Computed values

Q: What does PBEsol give for cubic perovskite PTO (initialized in Pm-3m symmetry)?
A: The shear modulus (Hill average) is 98.75 GPa, the Young's modulus (Hill average) is 252.5 GPa, the energy relative to the P4mm structure is 15.93 meV/atom, the Poisson's ratio (Hill average) is 0.278, the longitudinal speed of sound in a polycrystal is 6.208 km/s and the transverse speed of sound in a polycrystal is 3.440 km/s.
Experimentally, PbTiO3 (P4mm) has a Young's modulus of 81 GPa (298 K). Experimentally, PbTiO3 (tetragonal perovskite, P4mm) has a Poisson's ratio of 0.2.

Task: estimate the LDA result for Ge3Si3N8 (R3).
Answer: lattice constant a 9.323 Å, lattice constant c 5.724 Å, density 4.789 g/cm³ and mean distance to the nearest neighbour 1.756 Å

Q: What does PBEsol give for spinel CuGa2O4 (Fd-3m)?
A: The formation energy is -1.52 eV/atom.
When it is measured, the formation enthalpy is -1.8182 eV/atom (298 K).

Task: estimate the PBE+U result for Ag10CoPb3O12 (C2).
Answer: formation energy -0.77 eV/atom

Task: estimate the HSE06 result for HgInGaTe4 (Aem2) (remark: doubtful: it includes the strain energy of another functional's geometry).
Answer: energy relative to the I-4 order 18.71 meV/atom

Task: estimate the PBE+D3(BJ) result for trigonal tellurium (uniaxial strain ε = -1.5% along [1-100]).
Answer: volume 31.8 Å³/atom
Experimentally, unstrained Te (P3121) has a volume of 34.00 Å³/atom (diffraction).

Q: What does PBE give for Cd2As3I (C2/c)?
A: The density is 5.678 g/cm³, the mean distance to the nearest neighbour is 2.636 Å, the lattice constant a is 8.602 Å, the lattice constant b is 9.776 Å, the lattice constant c is 8.155 Å and the β of the conventional cell is 100.5 °.
Experiment gives Cd2As3I (C2/c) a = 8.436, b = 9.594, c = 7.952 Å (diffraction structure refinement, on the paper's own axes).

Q: What does PBEsol give for MgHgTe10 (C2/m)?
A: The density of states within about 0.4 eV of the Fermi level is 0.330 states/eV per atom.

Q: What does r²SCAN give for cubic cadmium zirconate (remark: doubtful)?
A: The density of states within about 0.2 eV of the Fermi level is 0.032 states/eV per atom.

Task: estimate the r²SCAN result for Li2SnF6 (P-31m) (+1% uniaxial strain along [11-20], other dimensions held).
Answer: energy relative to the unstrained cell 0.358 meV/atom and uniaxial stress, positive in tension 1.086 GPa

Q: What does HSEsol give for an ultrathin sheet of lead(II) bromide?
A: The electron affinity is 4.24 eV.

Q: What does LDA give for ReRu9 (P-6m2)?
A: The volume is 13.1 Å³/atom.

Task: estimate the HSE06@PBE result for ZrSi3O8 (C2).
Answer: computed smallest direct gap 6.978 eV

Q: What does PBEsol+D3 give for β-MgCl2 (P-3m1)?
A: The elastic constant C33 is 30.91 GPa, the elastic constant C44 is 7.82 GPa and the Poisson's ratio (Hill average) is 0.256.

Q: What does mBJ give for In2AlGaO6 (R3) (under biaxial strain of -1% in the (0001) plane)?
A: The computed band gap is 3.92 eV.

Task: estimate the PBE result for D023 MnPd3 (I4/mmm) (spins alternating (001) planes).
Answer: magnetic moment 0.00 μB/atom